B4As3P (P-43m); DD-PBE0; theoretical E<sub>gap</sub>: 1.71 eV
SiP (C2/m, #12), uniaxially strained by -1.5% along [010]; LC-ωPBE; theoretical E<sub>gap</sub>: 5.93 eV; vs measured: unstrained SiP (Cmc21): band gap = 1.71 eV
ordered Cd<sub>0.2</sub>Zn<sub>0.8</sub>Se (R3m, #160); HSE06; theoretical E<sub>gap</sub>: 1.89 eV; vs measured: Cd0.2Zn0.8Se (alloy, zincblende, F-43m): band gap = 2.37 eV (film, 300 K, spectroscopic ellipsometry)
TiNbCu (P4/nmm, #129); HISS+SOC; theoretical E<sub>gap</sub>: 0.00 eV
KNbF6 (Fm-3m); DD-r²SCANH; theoretical E<sub>gap</sub>: 12.65 eV
Mn<sub>2</sub>CoAl (F-43m, #216), under biaxial strain of +3% in the (110) plane; HSE06; theoretical E<sub>gap</sub>: 0.00 eV
Nb<sub>2</sub>Ir<sub>3</sub>Pt<sub>3</sub> (Fmmm, #69); r²SCAN-L; theoretical E<sub>gap</sub>: 0.00 eV
ordered Ba<sub>0.5</sub>Ca<sub>0.5</sub>Se<sub>3</sub> (Amm2, #38); PBEsol+D3(BJ); theoretical E<sub>gap</sub>: 0.30 eV
Cd5ZnSe2S2Te2 (Cm); CAM-B3LYP; theoretical E<sub>gap</sub>: 3.77 eV
HfZrNbTe<sub>6</sub> (P3m1, #156), +1.6% (0001) biaxial strain, out-of-plane dimension fixed; HSE03; theoretical E<sub>gap</sub>: 0.00 eV
Cs<sub>3</sub>K<sub>2</sub>AuSb<sub>2</sub> (R-3m, #166), +2.4% (0001) biaxial strain, out-of-plane dimension fixed; HSE06; theoretical E<sub>gap</sub>: 1.44 eV
LaErIr<sub>2</sub>Al (C2, #5); PBEsol; theoretical E<sub>gap</sub>: 0.00 eV
Cu2Al7 (P-31m); r2SCAN; theoretical E<sub>gap</sub>: 0.00 eV
ordered CaPd<sub>2</sub>Si<sub>0.5</sub>Ge<sub>0.5</sub>Sb (Amm2, #38); HSE06; theoretical E<sub>gap</sub>: 0.00 eV
MgLa<sub>2</sub>TiO<sub>6</sub> (C2/m, #12), uniaxially strained by -1.2% along [001]; HISS; theoretical E<sub>gap</sub>: 5.81 eV
CuPbBi (F-43m, #216), under 3 GPa; LDA; theoretical E<sub>gap</sub>: 0.00 eV
SiW (P4/nmm); HSE12s; theoretical E<sub>gap</sub>: 0.00 eV
K<sub>3</sub>Ta<sub>2</sub>BiO<sub>9</sub> (P-3m1, #164); WC; theoretical E<sub>gap</sub>: 1.61 eV
SrCd<sub>2</sub>O<sub>3</sub> (P-3m1, #164); HLE16; theoretical E<sub>gap</sub>: 2.07 eV
cubic GeSe; HISS; theoretical E<sub>gap</sub>: 0.59 eV; vs measured: GeSe (orthorhombic, Pnma): band gap = 1.1 eV (indirect)
RbCO<sub>3</sub> (R-3c, #167); HISS; theoretical E<sub>gap</sub>: 0.00 eV
RbH<sub>2</sub>I (Pmmn, #59), lattice parameters set to CsH<sub>2</sub>I values; r2SCAN; theoretical E<sub>gap</sub>: 4.93 eV
WMoS4 (R3m); LDA; theoretical E<sub>gap</sub>: 0.78 eV; vs measured: Mo0.5W0.5S2 (R3m): optical gap = 1.87 eV (nanostructure, 1 layer, 295 K, reflectance contrast)
AuInO<sub>2</sub> (R-3m, #166); PBEsol; theoretical E<sub>gap</sub>: 0.00 eV